Simulation summary

| crystal | symmetry | case | measured | functional | result |
|---|---|---|---|---|---|
| monoclinic Ru5Rh | C2/m, #12 | - | - | r²SCAN+rVV10 | V/N 13 A^3/atom |
| tetragonal CoNi5Cu4 | P4/mmm, #123 | - | - | DFT-r2SCAN | unit-cell parameter a 2.486 Å; cell parameter along the c axis 17.56 Å; crystal density 9.284 g cm⁻³; average nearest-neighbor distance 2.471 Å; minimum nearest-neighbour distance 2.441 Å |
| CoCu2Al | - | thin film exposing the (11-20) face, thickness ~8 Å, Sn replacing the outermost Al atoms | - | DFT (LDA) | magnetic moment per atom 0.3 μ_B/atom |
| ordered GaTe0.5Se0.25S0.25 | - | 2D slab | - | HSEsol | calculated widest gap in the density of states around E_F 2.232 eV; calculated ε(lowest unoccupied) − ε(highest occupied) 2.232 eV |
| TlCuZrSe3 | Cmcm | (110) surface, 11.0 Å film | - | DFT-PBEsol | E_vac − E_CBM 4.4 eV |
| tetragonal caesium pertechnetate (001) | - | thickness t = 10.4 Å | - | HLE16 | VBM depth below vacuum 9.1 eV |
| monoclinic NiCu4Al2 (010) | Cm, #8 | thickness t = 7.1 Å | - | HSEsol | E_vac − E_F 4.6 eV |
| Ta4Pt4Si3Ge | Pm | - | - | DFT-HSE06 | D(E) averaged from about 0.4 eV below to about 0.4 eV above E_F 0.359 states/eV per atom; energy of mixing ΔE_mix (reference states: TaPtSi and TaPtGe, both in space group Pnma) -5.406 meV per atom |
| orthorhombic La4GaSn3 | Pmm2, #25 | Zn(Sn) (site 2 of 3), site fraction 1/12 | - | DFT-r2SCAN | D(E) averaged from about 0.4 eV below to about 0.4 eV above E_F 0.836 states/eV per atom |
| Ge2Si3 | C2/c | (001) surface, 15.5 Å film, hydrogen-capped | - | rSCAN | E_vac − E_CBM 3.6 eV |
| cubic MnGa4 | Im-3m, #229 | - | ordered moment 0.8 μB (for Mn, at 1.5 K, by neutron powder diffraction, on a polycrystal) | DFT-PBEsol | D(E) averaged from about 0.4 eV below to about 0.4 eV above E_F 0.380 states/eV per atom; maximum local spin moment 1.078 μ_B |
| tetragonal VNi2Al (110) | P4/mmm, #123 | thickness t = 9.3 Å | - | DFT-PBEsol | E_vac − E_F 4.6 eV |